First-principles data

1. AgH₄BiO₄ [P2/m, #10]: PBE+D3(BJ) volume per atom 11.2 A^3/atom
2. PdCoOS [R3m, #160], +2.4% uniaxial deformation along [0001]: PBEsol (remark: doubtful) N(E) within ~0.2 eV of EF 0.487 states/eV per atom
3. Sn₆SSe₃Te₂ [C2/m, #12]: LDA E_f -0.33 eV atom⁻¹
4. AlIn2N3 [P-3m1]: HSE06 calculated Eg (direct) 2.074 eV
5. Nb3IrSi4 [Pm]: PBEsol N(E) within ~0.2 eV of EF 0.542 states/eV per atom
6. Cs6OBr4 [R-3c]: HSE06@PBE calculated Eg (direct) 3.468 eV
7. open-framework elemental silicon (Si24): EDIP (force field) volume per atom 22.3 A^3/atom [experimental value: Si (Fd-3m): volume 20.02 Å³/atom (298 K, diffraction)]
8. LuCrO3 [Pnma], at 6 GPa: PBEsol (remark: not the ground state) volumetric strain -2.638 %
9. nickel(IV) oxide (NiO₂) [Fd3̄m, #227]: PBE E_f -0.67 eV atom⁻¹
10. 2H-tungsten(IV) telluride, +1.5% uniaxial deformation along [11̄00]: HSE06@PBE calculated Eg (direct) 1.349 eV
11. ordered Ga₀.₇₅Al₀.₂₅P [P3m1, #156]: r²SCAN volume per atom 20.3 A^3/atom
12. ScBi₂InO₆ [R3̄, #148]: PBEsol bulk modulus B0 98 GPa
13. Rb₂NaBiCl₆ [P4/mmm, #123], under biaxial strain of +2% in the (001) plane, other dimensions fixed: PET-OMAD-S+D3(BJ) (machine-learned potential) strain energy 5.427 meV/atom, average in-plane stress (σxx + σyy)/2 (tensile > 0) 1.313 GPa
14. HfTiS4 [P-3m1], +2% biaxial strain in the (0001) plane: optB88-vdW calculated Eg (direct) 0.370 eV
15. In2GaAlO6 [R3]: PBEsol elastic stiffness constant C33 275.9 GPa, elastic stiffness constant C44 75.33 GPa, Poisson's ratio (Hill) 0.314, longitudinal wave velocity of the polycrystalline aggregate 6.884 km s⁻¹, transverse sound velocity vt of the polycrystalline aggregate 3.583 km s⁻¹, θD from elastic constants 538.5 K
16. B2 LuAu [Pm3̄m, #221], -1% (111) biaxial strain: PBE N(E) within ~0.2 eV of EF 0.488 states/eV per atom, Fermi velocity averaged over the Fermi surface 7.221 10⁵ m/s, strain energy 2.077 meV/atom, average in-plane stress (σxx + σyy)/2 (tensile > 0) -1.495 GPa
17. Co₂PtNi [Pmmm, #47]: PET-OMat-S (machine-learned potential) lowest optical phonon frequency at Γ (imaginary shown as negative) 112.9 1/cm
18. rutile (titanium(IV) oxide), +1.2% (001) biaxial strain: LDA volume per atom 10.3 A^3/atom [experimental value: unstrained TiO2 (P42/mnm): volume 10.41 Å³/atom (diffraction)]
19. Sn₃STe₂ [P3̄m1, #164], -2% uniaxial deformation along [0001]: SevenNet-0 (machine-learned potential) volume per atom 29.9 A^3/atom
20. BaSr2Ti3O9 [P-3m1]: MACE-MPA-0+D3(BJ) (machine-learned potential) bulk modulus B0 180 GPa
21. ordered Sc₀.₇₅Al₀.₂₅N [R3̄m, #166]: PBE Voigt–Reuss–Hill shear modulus 145.3 GPa, Hill-averaged Young's modulus 353.6 GPa, elastic stiffness constant C11 417.6 GPa, elastic stiffness constant C12 116.8 GPa, elastic stiffness constant C13 87.25 GPa
22. GeI2, sheet: revPBE E_vac − E_VBM 6.03 eV
23. InCuGa₂O₄ [P6̄m2, #187]: PBE lowest optical phonon frequency at Γ (imaginary shown as negative) 45.47 1/cm
24. rhombohedral vanadium trioxide: PBE net magnetization 0.45 μB/atom
25. CoPtSi4 [P4/mmm], on the lattice of CoNiSi4: revTPSS N(E) within ~0.2 eV of EF 0.188 states/eV per atom
26. MoPt2-type VPt₂ [Immm, #71]: r²SCAN N(E) within ~0.2 eV of EF 0.646 states/eV per atom, Fermi velocity averaged over the Fermi surface 4.943 10⁵ m/s
27. ordered InP₀.₅As₀.₅ [P3m1, #156], +3% (0001) biaxial strain: PET-OMat-S+D3(BJ) (machine-learned potential) (remark: without LO-TO splitting) ω_max(Γ) 307 1/cm
28. SnSSe, two-dimensional structure: PBE unit-cell parameter a 3.779 Å, nearest-neighbor distance averaged over all atoms 2.654 Å, thickness between the outermost atoms 3.071 Å, minimum first-shell distance around S 2.624 Å, longest S–X distance (X = first-shell neighbor) 2.624 Å
29. ordered In₀.₇₅Ga₀.₂₅N [Pm, #6], under biaxial strain of +1.5% in the (001) plane, other dimensions fixed: GFN1-xTB (tight binding) strain energy 4.195 meV/atom, average in-plane stress (σxx + σyy)/2 (tensile > 0) 2.673 GPa
30. Mn6GaSn [P-6m2]: PBEsol net magnetization 1.04 μB/atom
31. ZnSn₇O₈ [I4mm, #107]: MACE-MPA-0+D3(BJ) (machine-learned potential) lowest optical phonon frequency at Γ (imaginary shown as negative) 24.04 1/cm
32. AlBN₂ [P6̄m2, #187]: r²SCAN calculated band-gap energy 2.86 eV